Calculated properties

Y3Ga5O12 in Ia-3d; BEEF-vdW; K0 150 GPa [expt.: bulk modulus 175 GPa (garnet, single crystal, from measured elastic constants, Brillouin scattering)]
orthorhombic CrOCl in Pmmn; r2SCAN+rVV10; modulus of elasticity in shear (isotropic) 35.7 GPa; isotropic modulus of elasticity E 86.7 GPa; isotropic transverse contraction ratio 0.213; elastic constant C11 194 GPa; elastic constant C12 35.7 GPa; elastic constant C13 16.4 GPa
rock-salt RbF, at the r²SCAN equilibrium geometry; QSGW with the vertex; calculated energy band gap 10.9 eV [expt.: band gap 10.3 eV (rock salt, mostly low-temperature values)]
cubic Cu2MnIn in Fm-3m; rev-vdW-DF2; magnetic moment 0.9 μB/atom [expt.: saturation moment per atom 0.988 μB (L2_1)]
tetragonal HfAg in P4/nmm; PBEsol; E_f -0.2 eV atom⁻¹
magnesite (MgCO3), at the r²SCAN equilibrium geometry; AFQMC (remark: in a supercell of 10 atoms, carried to the infinite crystal by the RPA); volume 9 Å³/atom [expt.: volume 9.32 Å³/atom (diffraction)]
CuCrO2 in R-3m; rVV10, Reuss's bound, as under hydrostatic pressure; K0 136 GPa [expt.: bulk modulus 156.7 GPa (powder, high-pressure X-ray diffraction)]
CsCl-type TlBr; r2SCAN; zone-centre transverse optical phonon frequency 33.4 1/cm [expt.: zone-centre TO phonon 43 cm⁻¹ (table mostly at 300 K)]
tetragonal Ba4Ga4SnSe12 in P-421c; BEEF-vdW; calculated Eg (direct) 1.33 eV [expt.: band gap 2.16 eV (tetragonal)]
monticellite (CaMgSiO4) in Pnma; optB86b-vdW; E_f -3.1 eV atom⁻¹ [expt.: formation enthalpy -540.6 kcal/mol (monticellite, 298 K)]
tetragonal La3Si2 in P4/mbm; vdW-DF3-opt2; E_f -0.6 eV atom⁻¹
cubic AlSb in F-43m, lattice parameters and atomic positions from r2SCAN+rVV10; r2SCAN0; calculated Eg (direct) 3.23 eV [expt.: smallest direct gap 2.4 eV (zincblende)]
rock-salt CaS in Fm-3m, on the r2SCAN+rVV10 structure; r2SCAN (remark: of the electrons alone, at long wavelengths); refraction index 2.15; birefringence Δn 0.000
alpha-KHF2; PET-OMat, harmonic, on a structure that the potential relaxed and DFT didn't (remark: without LO-TO splitting); highest-frequency Γ mode without LO–TO splitting 1505 1/cm [expt.: highest zone-centre phonon 1450 cm⁻¹ (infrared absorption between 90 and 293 K)]
monoclinic Na6Si3OS8 in P21/c, at the r²SCAN equilibrium geometry; r2SCANh; calculated Eg (direct) 4.80 eV
scheelite-type SrMoO4; B3LYP; static k value 10 [expt.: static permittivity 9.49 (ceramic, microwave frequency)]